Within MACE-MPA-0+D3(BJ) (machine-learned potential), triclinic V2CuO6 in #2 (-0.5% uniaxial strain along [001]) (remark: without LO-TO splitting) is found to have an ω_max(Γ) of 839 cm⁻¹.

Within DFT (PBEsol), orthorhombic AlZnMg in #74 (remark: without LO-TO splitting) is found to have an ω_max(Γ) of 369 cm⁻¹.

tetragonal ordered Si0.125Ge0.875 in #115 (-1% uniaxial strain along [110]) was studied in Tersoff (force field) (remark: without LO-TO splitting), where its ω_max(Γ) equals 434 cm⁻¹.

Within DFT (PBEsol), monoclinic Al2In2N3Sb in #6 (+3% biaxial strain in the (100) plane, other dimensions held) (remark: without LO-TO splitting) is found to have an ω_max(Γ) of 669 cm⁻¹.

Within PET-OMat-S (machine-learned potential), monoclinic Ga2InY3La3Ge3 in #5 (-1.5% biaxial strain in the (001) plane) (remark: without LO-TO splitting) is found to have an ω_max(Γ) of 191 cm⁻¹.

Within DFT (PBEsol), orthorhombic CsBrF2 in #58 (at 4 GPa) (remark: without LO-TO splitting) is found to have an ω_max(Γ) of 453 cm⁻¹.

Within r2SCAN meta-GGA, MgO (remark: without LO-TO splitting) is found to have an ω_max(Γ) of 399 cm⁻¹. In the lab, MgO (Fm-3m) shows a highest zone-centre phonon of 396 cm⁻¹ (rocksalt, single crystal, 300 K, infrared spectroscopic ellipsometry).

monoclinic ordered Mg0.25Zn0.75Te0.25Se0.75 in #6 (on the lattice of CdZn3TeSe3) was studied in HSE06 hybrid DFT (remark: without LO-TO splitting), where its ω_max(Γ) equals 292 cm⁻¹.

Within DFT (PBEsol), Zr5VN6 in P-3m1 (remark: not the ground state; doubtful; without LO-TO splitting) is found to have an ω_max(Γ) of 554 cm⁻¹.

tetragonal SnZn2O4 in #121 was studied in r2SCAN meta-GGA (remark: without LO-TO splitting), where its ω_max(Γ) equals 677 cm⁻¹. In the lab, SnZn2O4 (inverse spinel, Fd-3m) shows a highest zone-centre phonon of 667 cm⁻¹ (ceramic, 300 K, Raman spectroscopy).

Within DFT (PBEsol), BeZn3S4 in P3m1 (remark: without LO-TO splitting) is found to have an ω_max(Γ) of 581 cm⁻¹.

tetragonal ordered GaP0.25As0.5Sb0.25 in #82 (-1% uniaxial strain along [110]) was studied in HSE06 hybrid DFT (remark: without LO-TO splitting), where its ω_max(Γ) equals 345 cm⁻¹.

Within r2SCAN meta-GGA, hexagonal CuPdLa2Ge2 in #187 (+0.8% uniaxial strain along [1-100]) (remark: without LO-TO splitting) is found to have an ω_max(Γ) of 225 cm⁻¹.

monoclinic ordered In0.25Ga0.75As0.75Sb0.25 in #6 was studied in PET-OMat-S (machine-learned potential) (remark: without LO-TO splitting), where its ω_max(Γ) equals 234 cm⁻¹.

KAlC2O6 in R-3 was studied in DFT (PBEsol) (remark: without LO-TO splitting), where its ω_max(Γ) equals 1436 cm⁻¹.

cubic Al2Mg6N in #225 (on the lattice of Mg6In2N) was studied in WC (remark: without LO-TO splitting), where its ω_max(Γ) equals 435 cm⁻¹.

Within DFT (PBEsol), rhombohedral ordered Mg0.25Cd0.25Zn0.5Te in #160 (remark: without LO-TO splitting) is found to have an ω_max(Γ) of 274 cm⁻¹.

monoclinic AlSc2N3 in #12 (+2.25% shear strain between [010] and [100]) was studied in r2SCAN meta-GGA (remark: without LO-TO splitting), where its ω_max(Γ) equals 765 cm⁻¹.

HfWSn in I4/mmm was studied in PET-MAD-S 1.6 (machine-learned potential) (remark: without LO-TO splitting), where its ω_max(Γ) equals 203 cm⁻¹.

Within PET-OMat-S (machine-learned potential), CaPd2Sn in R-3m (remark: without LO-TO splitting) is found to have an ω_max(Γ) of 213 cm⁻¹.

Within SevenNet-0 (machine-learned potential), rhombohedral AlGeP in #160 (remark: without LO-TO splitting) is found to have an ω_max(Γ) of 392 cm⁻¹.

rhombohedral BeCd3S3Te in #160 was studied in HSE06 hybrid DFT (remark: without LO-TO splitting), where its ω_max(Γ) equals 450 cm⁻¹.

Within SevenNet-l3i5 (machine-learned potential), tetragonal Ni7Ag in #123 (on the lattice of AgCu7) (remark: without LO-TO splitting) is found to have an ω_max(Γ) of 247 cm⁻¹.

Within r2SCAN meta-GGA, cubic InLaF6 in #225 (+1% biaxial strain in the (001) plane) (remark: without LO-TO splitting) is found to have an ω_max(Γ) of 574 cm⁻¹.